| crystal | space group | case | theory | remark | result | lab value |
|---|---|---|---|---|---|---|
| orthorhombic CuAlGaO4 | Imma | - | GGA-PBEsol | - | enthalpy of formation -1.9 eV/atom | - |
| Cs2TiCl6 | Fm-3m | - | PET-MAD-S 1.6+D3(BJ) (machine-learned potential) | - | volume per atom 29 Å³ per atom | volume 29.64 Å³/atom (diffraction) |
| cubic AuInSn | F-43m | - | PET-OMAD-S (machine-learned potential) | without LO-TO splitting | ω_max(Γ) 116 1/cm | - |
| cubic NbW | Fd-3m | -3% [001] uniaxial strain | PET-OMat-S (machine-learned potential) | - | strain energy 11.27 meV per atom; tension-positive uniaxial stress -7.286 GPa | - |
| TiPd | P4/nmm | on the lattice of TiAg | HSE | - | density of electronic states g(E) within roughly 0.2 eV on either side of the Fermi level 0.501 states/eV per atom; average Fermi velocity 4.643 10⁵ m/s | - |
| rhombohedral strontium hexafluoroplumbate (SrPbF6) | R-3 | - | SG4 | - | electron band mass 1.05 mₑ | - |
| L12 TaIr3 | Pm-3m | at 4 GPa | PET-MAD-S 1.6 (machine-learned potential) | - | volume per atom 15 Å³ per atom | TaIr3 (Pm-3m) at ambient pressure: volume 14.67 Å³/atom (diffraction) |
| CaCu2Sn2 | C2/m | - | MACE-MPA-0 (machine-learned potential) | - | lowest zone-centre optic mode frequency (negative when imaginary) 81.41 1/cm | - |
| tetragonal FePt2Ni | P4/mmm | -1.5% [001] uniaxial strain | DFT-LDA | - | density of electronic states g(E) within roughly 0.2 eV on either side of the Fermi level 1.024 states/eV per atom; average Fermi velocity 2.884 10⁵ m/s; spin polarisation in the vicinity of the Fermi level -54.98 %; highest spin moment of any atom 3.058 μB | - |
| tetragonal Cd2GeSe4 | I-42m | biaxial ε_∥ = +0.8%, (001) plane | GGA-PBEsol | - | total (electronic + ionic) dielectric constant 11 | - |
| trigonal Ga5AlP4As2 | P3m1 | +2% uniaxial deformation along [11-20], cell otherwise fixed | DFT-LDA | - | strain energy 3.738 meV per atom; tension-positive uniaxial stress 2.816 GPa | - |
| purple plague (AuAl2) | - | biaxial ε_∥ = +1.2%, (001) plane | GGA-PBEsol | - | calculated band-gap energy 0.0 eV | unstrained AuAl2 (Fm-3m): band gap 0 eV (a metal, no gap) |